First-principles data

We ran r²SCAN on substitutional vanadium on the Zr site in ZrTaC$_2$ (space group R$\bar{3}$m) (1 out of 8) and found that its cell parameter a is 3.215 Å, its unit-cell parameter c is 31.61 Å, its average nearest-neighbor distance at the 6-coordinate dopant site is 2.240 Å and its change in cell volume per atom is -1.819 %.

When Co$_3$N (space group P6$_3$22) is calculated with PBEsol, the cell parameter a is 4.465 Å and the unit-cell parameter c is 4.273 Å.

We ran r²SCAN on TiMn2Ge (space group Fm-3m) (remark: doubtful) and found that its cell parameter a is 6.070 Å.

We ran r²SCAN on substitutional Fe on the Rh site (11-fold site) in NbRh$_5$Si (space group P4/mmm) (1 out of 20) and found that its cell parameter a is 3.904 Å, its unit-cell parameter c is 6.638 Å, its average nearest-neighbor distance at the 11-coordinate dopant site is 2.677 Å and its change in cell volume per atom is -0.068 %.

We ran r²SCAN on Nb$_3$Mo$_3$AgAl (space group R3) and found that its cell parameter a is 7.214 Å and its unit-cell parameter c is 8.796 Å.

When W$_3$MoSSe$_7$ (space group Cm) is calculated with r²SCAN+D3(BJ), the cell parameter a is 26.60 Å, the b lattice parameter is 3.283 Å and the unit-cell parameter c is 5.686 Å.

We ran r²SCAN+rVV10 on C (space group P6/mmm) and found that its cell parameter a is 2.457 Å and its unit-cell parameter c is 3.497 Å.

When BaAu3Ga2 (space group P6/mmm) is calculated with r²SCAN, the cell parameter a is 6.220 Å and the unit-cell parameter c is 3.902 Å.

When substitutional W on the In site in rock salt InTe (1 out of 16) is calculated with r²SCAN, the cell parameter a is 6.228 Å, the average nearest-neighbor distance at the 6-coordinate dopant site is 2.756 Å and the change in cell volume per atom is -0.018 %.

When Co2Pt3 (space group Fmmm) is calculated with r²SCAN, the cell parameter a is 3.818 Å, the b lattice parameter is 3.819 Å, the unit-cell parameter c is 18.86 Å, the density is 16.98 g/cm3, the ⟨d$_{NN}$⟩ is 2.628 Å and the average nearest-neighbor distance around Pt (CN = 12) is 2.710 Å.

When substitutional Cs on the Ba site (4-fold site) in palmierite-type Ba$_3$Nb$_2$O$_8$ (space group R$\bar{3}$m) (1 out of 6) is calculated with r²SCAN, the cell parameter a is 6.104 Å, the unit-cell parameter c is 21.76 Å, the average nearest-neighbor distance at the 4-coordinate dopant site is 2.895 Å and the change in cell volume per atom is 3.323 %.

We ran PBEsol on substitutional Zn on the Ag site in Ag$_4$Al (space group C2/m) (1 out of 24) and found that its cell parameter a is 8.953 Å, its b lattice parameter is 4.024 Å, its unit-cell parameter c is 6.377 Å, its average nearest-neighbor distance at the 12-coordinate dopant site is 2.821 Å and its change in cell volume per atom is -0.548 %.

We ran r²SCAN on Cd$_5$BeS$_3$Te$_3$ (space group Cm) and found that its cell parameter a is 16.09 Å, its b lattice parameter is 4.301 Å, its unit-cell parameter c is 9.954 Å, its density is 5.244 g/cm3, its ⟨d$_{NN}$⟩ is 2.496 Å and its interaxial angle β in the conventional cell is 105.1 degrees.

We ran r²SCAN on LuCuCoP$_2$ (space group F222) and found that its cell parameter a is 5.372 Å, its b lattice parameter is 5.382 Å, its unit-cell parameter c is 9.473 Å, its density is 8.716 g/cm3, its ⟨d$_{NN}$⟩ is 2.396 Å and its average nearest-neighbor distance around P (CN = 5) is 2.267 Å.

We ran r²SCAN on substitutional Sb on the Hf site in Hf$_2$Ge (space group I4/mcm) (1 out of 16) and found that its cell parameter a is 6.625 Å, its unit-cell parameter c is 5.283 Å, its average nearest-neighbor distance at the 15-coordinate dopant site is 3.252 Å and its change in cell volume per atom is 0.620 %.

When Zr substituting for Ta in Ta2V2C3 (space group P-1) (1 in 10) is calculated with r²SCAN, the cell parameter a is 3.074 Å, the b lattice parameter is 5.210 Å, the unit-cell parameter c is 5.410 Å, the average nearest-neighbor distance at the 5-coordinate dopant site is 2.270 Å and the change in cell volume per atom is 0.904 %.

We ran r²SCAN on LaHg2Tl (space group Fm-3m) and found that its cell parameter a is 7.536 Å.

When substitutional Sc on the Ir site in D019 WIr$_3$ (space group P6$_3$/mmc) (1 out of 18) is calculated with r²SCAN, the cell parameter a is 5.531 Å, the unit-cell parameter c is 4.423 Å, the average nearest-neighbor distance at the 12-coordinate dopant site is 2.775 Å and the change in cell volume per atom is 1.351 %.

When Cd substituting for Si in SiS2 (space group P21/c) (1 in 12) is calculated with r²SCAN+D3(BJ), the cell parameter a is 6.769 Å, the b lattice parameter is 7.475 Å, the unit-cell parameter c is 6.021 Å, the average nearest-neighbor distance at the 4-coordinate dopant site is 2.673 Å and the change in cell volume per atom is 4.731 %.

We ran r²SCAN on substitutional Zn on the Fe site in FeMnAl$_2$ (space group P4/mmm) (1 out of 8) (remark: doubtful) and found that its cell parameter a is 2.926 Å, its unit-cell parameter c is 6.134 Å, its average nearest-neighbor distance at the 8-coordinate dopant site is 2.608 Å and its change in cell volume per atom is 5.442 %.

When hexagonal GaS is calculated with r²SCAN+rVV10, the cell parameter a is 3.581 Å and the unit-cell parameter c is 15.51 Å. When it is measured, a = 3.585 Å (GaS type).

When substitutional Si on the O site in modified-fluorite RuO$_2$ (with 3.12% silicon) is calculated with r²SCAN, the cell parameter a is 4.873 Å, the average nearest-neighbor distance at the 3-coordinate dopant site is 2.063 Å and the change in cell volume per atom is 2.161 %.

We ran r²SCAN on HfCuGeSi (space group P4/nmm) and found that its cell parameter a is 3.725 Å and its unit-cell parameter c is 8.980 Å.

When substitutional Co on the Li site in LiCa$_2$NTe (space group P4/mmm) (1 out of 6) is calculated with r²SCAN, the cell parameter a is 4.938 Å, the unit-cell parameter c is 4.164 Å, the average nearest-neighbor distance at the 2-coordinate dopant site is 1.902 Å and the change in cell volume per atom is -0.499 %.

When Ta$_2$AgAl$_3$ (space group P6$_3$/mmc) is calculated with r²SCAN, the cell parameter a is 5.193 Å and the unit-cell parameter c is 8.111 Å.

When L10 CoPt is calculated with PBEsol, the cell parameter a is 2.660 Å and the unit-cell parameter c is 3.663 Å. Experimentally, it has a = 2.691, c = 3.684 Å (diffraction).

We ran r²SCAN on substitutional Pb on the Ag site in AgCo$_2$GaF$_8$ (space group Cmmm) (1 out of 4) (remark: not the ground state) and found that its cell parameter a is 6.684 Å, its b lattice parameter is 6.868 Å, its unit-cell parameter c is 6.652 Å, its average nearest-neighbor distance at the 6-coordinate dopant site is 2.395 Å and its change in cell volume per atom is 1.788 %.

We ran r²SCAN on CuIn$_3$ (space group P2$_1$/m) and found that its cell parameter a is 4.259 Å, its b lattice parameter is 7.883 Å, its unit-cell parameter c is 5.444 Å, its density is 7.840 g/cm3, its ⟨d$_{NN}$⟩ is 2.757 Å and its interaxial angle β in the conventional cell is 109.0 degrees.

We ran HSE06 on substitutional H on the F site (next to 2 Ni and 1 Zn) in SrNi$_2$ZnF$_8$ (space group Cmmm) (1 out of 32) and found that its cell parameter a is 6.819 Å, its b lattice parameter is 7.138 Å, its unit-cell parameter c is 6.530 Å, its average nearest-neighbor distance at the 3-coordinate dopant site is 1.845 Å and its change in cell volume per atom is 0.090 %.

When substitutional Mg on the Mn site in MoMnCo$_2$ (space group P4/mmm) (1 out of 8) is calculated with PBEsol, the cell parameter a is 3.582 Å, the unit-cell parameter c is 3.580 Å, the average nearest-neighbor distance at the 12-coordinate dopant site is 2.601 Å and the change in cell volume per atom is 1.313 %.

We ran r²SCAN on substitutional Te on the Sb site (site 2 of 4) in Ga$_2$Al$_3$AsSb$_4$ (space group P1) (1 out of 12) and found that its cell parameter a is 4.355 Å, its b lattice parameter is 6.041 Å, its unit-cell parameter c is 11.32 Å, its average nearest-neighbor distance at the 4-coordinate dopant site is 2.766 Å and its change in cell volume per atom is 0.945 %.

When Si substituting for P in Cs2PSe5 (space group P-1) (1 in 4) is calculated with r²SCAN, the cell parameter a is 7.470 Å, the b lattice parameter is 7.613 Å, the unit-cell parameter c is 10.34 Å, the average nearest-neighbor distance at the 4-coordinate dopant site is 2.276 Å and the change in cell volume per atom is -0.397 %.